Simulation summary

We ran DFT-HSE06 on sulvanite-type Cu₃NbS₄ in #215 and found that its calculated band gap is 2.68 eV.
When Y12Bi3AsO28 in C2/m is calculated with r2SCANh, the calculated band gap with spin-orbit coupling is 3.02 eV, the density is 6.27 g/cm³ and the energy above competing phases is 16 meV/atom.
When Y₃HfIr₄ in #123 is calculated with DFT-r2SCAN, the formation energy is -0.91 eV per atom.
When the rock-salt BaPo(100) surface is calculated with DFT-r2SCAN, the semilocal electron affinity is 2.57 eV.
We ran an optimally tuned hybrid (PBE-based, with a spin-orbit correction) on LiZnPS4 in I-4 and found that its calculated excess of the least direct gap over the band gap, by the optimally tuned hybrid is 0.46 eV.
When the SrAlTaO₅(100) surface in #15 is calculated with DFT-r2SCAN, the ionization potential is 5.86 eV.
When the CaBiO₃(010) surface in #14 is calculated with band alignment in G0W0 (on r2SCAN's bands) (remark: about 0.6 eV less on a face of like energy; the crystal distorts in a learned potential), the limiting margin for splitting neutral water by G0W0 at the most stable face is 0.19 eV.
When the Zn₂SeS(210) surface in #115 is calculated with r2SCAN+rVV10, the surface energy is 0.78 J/m².
When DyCrO3 in Pnma is calculated with r2SCAN+rVV10, the formation energy is -3.31 eV per atom.
We ran r2SCAN+rVV10 on Zn5Te4Se in I-4 and found that its bulk modulus is 55 GPa.
We ran the study of adsorption in HSE06+D4 (starting from r2SCAN's structures) on the (001) surface of SmNbSi in P4/nmm and found that its adsorption energy of O by HSE06+D4 is -1.59 eV.
We ran HSEsol on BiIn15Te8Se16 in P1 (no spin) and found that its calculated band gap is 1.99 eV.
We ran DFT-r2SCAN on Ca₅LaGeSbN₂ in #47 and found that its density is 4.05 g/cm³, its energy above competing phases is 14 meV/atom, its cohesive energy is 4.21 eV/atom and its states at Fermi level is 0.00 per eV per atom.
We ran DFT-r2SCAN on the Zr₂AlC MAX phase(101̄0) surface in #194 and found that its work function is 3.39 eV.
We ran DFT-r2SCAN on Ho2AuZn16 in R3m and found that its formation energy is -0.30 eV per atom.
When Ca₈Zn₇BeO₁₆ in #8 is calculated with r2SCANh, the net magnetic moment is 0.00 μB per atom.
We ran DFT-r2SCAN on the In₁₅AlSb₁₆(021) surface in #8 and found that its surface energy is 0.40 J/m².
When In₂SeS₂ in #169 is calculated with derived from HSE06, and from the study of doping limits (r2SCAN, against HSE06's band edges), the span between the two doping limits is 1.91 eV.
We ran DFT-r2SCAN on Ho₆HfTa₅N₁₂ in #189 and found that its volume is 12.0 Å³ per atom.
We ran RPBE on Hf₅TaC₆ in #12 and found that its adsorption energy of H by RPBE is -0.20 eV and its adsorption energy of H less that of N by RPBE is -0.21 eV.
We ran HSEsol on Cs₄PrSc₃P₈S₂₈ in #5 and found that its formation energy is -0.98 eV per atom.
We ran DFT-r2SCAN on the DyGa₃(101̄4) surface in #166 and found that its work function is 4.16 eV.
When CsCuSe₄ in #19 is calculated with DFT-r2SCAN, the net magnetic moment is 0.00 μB per atom.
We ran r2SCANh on R-phase BiFeO₃ and found that its volume is 12.4 Å³ per atom. As measured, it has a volume of 12.46 Å³/atom (298 K, diffraction).
We ran an optimally tuned hybrid with spin-orbit coupling on MgGa₂Te₄ in #82 and found that its calculated band gap is 2.20 eV.
When the SmTiCo₁₁(103) surface in #44 is calculated with DFT-r2SCAN, the surface energy is 2.26 J/m².
We ran DFT-r2SCAN on the (10-10) surface of CrAs in P63/mmc (remark: on (10−10), with the saddle 0.73 eV below the gas) and found that its barrier to splitting gaseous H2O in r2SCAN is 0.00 eV.
We ran RPBE on the V₄SiC₃(101̄0) surface in #194 and found that its adsorption energy of O by RPBE is -0.989 eV.
When YPtIn₅ in #123 is calculated with DFT-r2SCAN, the bulk modulus is 76 GPa.
We ran DFT-r2SCAN on the (001) surface of Bi31RhO32Se16 in P4mm and found that its surface energy is 0.35 J/m².
We ran DFT-r2SCAN on the MoCoB₂(001) surface in #62 (without spin polarization) and found that its work function is 4.99 eV.
We ran r2SCAN, against HSE06's band edges on In on Nb's site in Li2TaNbO6 in R3 and found that its defect's donor level, below the conduction-band bottom is 4.00 eV, its defect's acceptor level, above the valence-band top is 1.10 eV, its defect's deepest level, from the nearer band edge is 1.41 eV, its peak of the defect's emission is 2.29 eV and its defect's classical barrier to capture is 0.94 eV.